compound; space group; case; method; remark; ω_max(Γ) [cm-1]; experiment
Ag₂Ir₃Pt; P4mm; -; PET-OMat-S (machine-learned potential); without LO-TO splitting; 193; -
SnSi3; Fmm2; +1% uniaxial strain along [001]; GFN1-xTB (tight binding); without LO-TO splitting; 472; -
AsGa₄P₃; P-4m2; (001)-plane biaxial strain: -2.4%; LDA; without LO-TO splitting; 394; -
PtRuW₆; P4/mmm; -; MACE-MPA-0 (machine-learned potential); without LO-TO splitting; 120; -
B2 ClRb; -; (111)-plane biaxial strain: +3%, cell clamped out of plane; GGA-PBE; without LO-TO splitting; 79; ClRb (Fm-3m): highest zone-centre phonon = 118 cm⁻¹ (film, far-infrared transmission)
Al₂AsP; R3m; -; GFN1-xTB (tight binding); without LO-TO splitting; 393; -
Co₂Sr; Fd-3m; -; LDA; without LO-TO splitting; 180; -
2H-GaSb; -; uniaxial strain ∥ [11-20]: +2.4%, transverse dimensions constant; r²SCAN; without LO-TO splitting; 221; unstrained GaSb (zinc blende, F-43m): highest zone-centre phonon = 225.6 cm⁻¹ (Raman scattering)
CGe; -; atomically thin sheet, +1.6% uniaxial strain along the shortest lattice vector, other dimensions fixed; GGA-PBEsol; without LO-TO splitting; 840; -
beta-O₃Te; -; under +3.38% shear between [0001] and [11-20]; GGA-PBEsol; without LO-TO splitting; 789; -
Ag₂Br₄Cl₂Sn; I4/mmm; -; MACE-MPA-0 (machine-learned potential); "doubtful: it relaxed to a cell whose proportions differ from the given one's by over 8%; without LO-TO splitting"; 310; -
GaIn₃SSe₃; P3m1; (0001)-plane biaxial strain: +3%, cell clamped out of plane; r2SCAN+rVV10; without LO-TO splitting; 264; -
tetradymite-type Sb₂SeTe₂; -; (0001)-plane biaxial strain: -1.6%; PET-OMAD-S+D3(BJ) (machine-learned potential); without LO-TO splitting; 182; unstrained Sb2SeTe2 (rhombohedral tetradymite-type, R-3m): highest zone-centre phonon = 168 cm⁻¹ (300 K, polarised micro-Raman)
LaHfNO2; Pmma; -; SevenNet-l3i5 (machine-learned potential); without LO-TO splitting; 837; -
CaO₉Ru₃Sr₂; P4/mmm; -; SevenNet-l3i5 (machine-learned potential); without LO-TO splitting; 643; -
Li₂PbSn; Fm-3m; -; MACE-MPA-0 (machine-learned potential); without LO-TO splitting; 248; -